Computed values

Crystal & Space group & Case & Functional & Remark & Result & experiment \\
\hline
PtCuPS2 & Cmc21 & - & MS2 & doubtful: the gap is so narrow that the bands may be inverted & hole mass (harmonic mean over directions) 0.493 m_e & - \\
NbO$_{2}$ & I4$_{1}$/amd & - & MACE-MPA-0 (machine-learned potential) & - & volume 13 Å³/atom & NbO2 (I41/a): volume = 11.59 Å³/atom (diffraction) \\
Ga$_{2}$InNAs$_{2}$ & P3m1 & - & GGA-PBEsol & - & volume 20 Å³/atom & - \\
SiTe & Cmc2$_{1}$ & started as P21 & rev-vdW-DF2 & - & theoretical band gap 0.3 eV & SiTe (amorphous): optical gap = 1.24 eV (mobility edge to mobility edge transition, pump-probe reflectivity) \\
Co$_{3}$PdNi$_{2}$ & P3m1 & - & MACE-MPA-0 (machine-learned potential) & - & bulk modulus 197 GPa & - \\
V$_{4}$WC$_{4}$P & R$\bar{3}$m & - & HSE06 & - & energy of formation -0.4 eV/atom & - \\
HfO$_{2}$ & P4$_{2}$/mnm & on the lattice of TaO2 & rev-vdW-DF2 & - & theoretical smallest direct gap 3.336 eV & unstrained HfO2 (monoclinic, P21/c): smallest direct gap = 5.61 eV (powder, 300 K, diffuse reflectance) \\
Ti$_{3}$Pt$_{2}$Ni & P2$_{1}$/m & - & SevenNet-0 (machine-learned potential) & - & lowest optical phonon at the zone centre (negative if imaginary) 50.98 cm⁻¹ & - \\
IrCo$_{8}$ & I4/mmm & at 16 GPa & PBEsol+DMFT & - & largest lasting moment of a d shell in the paramagnet 0.464 μB; largest instantaneous moment of a d shell 1.538 μB; mass enhancement of the quasiparticles 1.731 & - \\
V$_{5}$MnOs$_{4}$ & P4/mmm & - & GGA-PBEsol & - & lowest optical phonon at the zone centre (negative if imaginary) 61.36 cm⁻¹ & - \\
RuIn$_{3}$ & P4$_{2}$/mnm & - & PET-OMAD-S (machine-learned potential) & - & energy of formation -0.1 eV/atom & - \\
Fe3Al & Fm-3m & - & r²SCAN & - & density of states within about 0.2 eV of the Fermi level 0.947 states/eV per atom; mean Fermi velocity 3.031 10⁵ m/s; spin polarisation near the Fermi level -64.84 %; largest spin moment on one atom 2.667 μB & ordered moment = 1.46 μB (for Fe, Fe II site, average) \\
BiTe & P6$_{3}$/mmc & - & WC & doubtful & density of states within about 0.2 eV of the Fermi level 0.822 states/eV per atom & - \\
Ti$_{3}$Ga & I4/mmm & +1% biaxial strain in the (001) plane & PET-OMat-S (machine-learned potential) & - & energy relative to the unstrained cell 1.697 meV/atom; mean in-plane stress, positive in tension 1.615 GPa & - \\
CdGd3O & R-3m & -2% uniaxial strain along [0001] & GGA-PBEsol & - & net moment 0.0 μB/atom & - \\
CaLaGaSi & Amm2 & - & GGA-PBEsol & without LO-TO splitting & top optical phonon 288 cm-1 & - \\